Calculated properties

| compound | space group | case | theory | remark | result | expt. |
|---|---|---|---|---|---|---|
| La1 Nb2 O8 Y1 | C2 | +3.38% shear, axes [001] and [010] | DFT-PBE | - | mean NN distance 1.968 Å; shortest Nb nearest-neighbour distance 1.857 Å; maximum first-shell Nb–neighbour separation r$_{max}$ 1.913 Å | - |
| Ca1 O6 Sr1 Ti2 | Cmmm | - | HSE03 | - | calculated band gap 3.12 eV | - |
| As3 In4 Sb1 | P$\bar{4}$3m | ε$_{biax}$ = +3% in the (001) plane | HSEsol | doubtful: the step to a band edge, which was taken from another method's bands, may not hold here | calculated band gap 0.00 eV | - |
| Ge3 N8 Si3 | C2 | +0.8% [001] uniaxial strain | DFT-PBEsol | - | lowest Γ-point phonon frequency excluding acoustic modes (imaginary reported as negative) 177.6 cm⁻¹; one-third of the trace of the high-frequency dielectric tensor 5.242 | - |
| orthorhombic tridymite (silica) | C222$_{1}$ | +1.5% [010] uniaxial strain | Vashishta (force field) | - | volume per atom 14.5 Å³/atom | unstrained SiO2 (C2221): volume 15.08 Å³/atom (diffraction) |
| AuSbV2O7 | C2 | +3% biaxial strain in the (001) plane, other dimensions held | DFT-PBEsol | - | mean NN distance 1.767 Å; shortest Au nearest-neighbour distance 2.016 Å; maximum first-shell Au–neighbour separation r$_{max}$ 2.016 Å | - |
| Cr1 F7 K3 | P4/mbm | - | PBE+U | - | volume per atom 16.7 Å³/atom | - |
| Cd1 O8 W2 Zn1 | P2 | external pressure of 20 GPa | DFT-PBE | - | calculated band gap 2.78 eV | - |
| Al4PAs3 | Amm2 | - | DFT-PBEsol | - | formation enthalpy -0.46 eV atom⁻¹ | - |
| Ag2CuIn | P3m1 | at 5 GPa | DFT-PBE | - | average DOS within approximately ±0.2 eV of the Fermi level 0.282 states/eV per atom | - |
| anti-Ruddlesden–Popper Ca$_{4}$As$_{2}$O | - | - | MACE-MPA-0 (machine-learned potential) | - | volume per atom 23.3 Å³/atom | - |
| Mg3Zn2O5 | R-3m | - | AM05 | - | CBM effective mass 0.32 m0 | - |
| Cd2 S1 Se1 | P3m1 | - | DFT (LDA) | - | lowest Γ-point phonon frequency excluding acoustic modes (imaginary reported as negative) 38.49 cm⁻¹ | - |
| Ge1 S4 Sn1 | - | isolated sheet | hybrid DFT (HSE06) | - | calculated band gap 1.79 eV | - |
| Al1 As2 B1 | P$\bar{6}$m2 | - | PBE+D3 | - | formation enthalpy 0.65 eV atom⁻¹ | - |
| platinum diselenide (PtSe$_{2}$) | - | isolated sheet | DFT (r2SCAN) | - | calculated lowest direct bandgap 1.808 eV | - |